Calculated properties

In₂Ga₂As₃Sb [P3m1, trigonal]; GFN1-xTB (tight binding); volume: 26.6 Å³/atom
rock-salt ScS, [110] axis strained uniaxially by +3.6%; HSE06; volume: 17.6 Å³/atom [observed: unstrained ScS (Fm-3m): volume = 17.23 Å³/atom (diffraction)]
ScAgZnAl [F4̄3m, cubic], ε_biax = +2% in the (001) plane; OFR2; volume: 16.8 Å³/atom
Sr₄Bi₂O [I4/mmm, tetragonal]; PBEsol; volume: 30.7 Å³/atom
Ca₂Cu₄SeS₃ [Cm, monoclinic]; SevenNet-l3i5+D3(BJ) (machine-learned potential); volume: 17.1 Å³/atom
Ga₃BN₄ [Cm, monoclinic]; PBEsol; volume: 9.9 Å³/atom
SnPbGe7Si [Cm]; AM05; volume: 25.8 Å³/atom
SrCa₂SnO [P4/mmm, tetragonal]; LAK; volume: 24.7 Å³/atom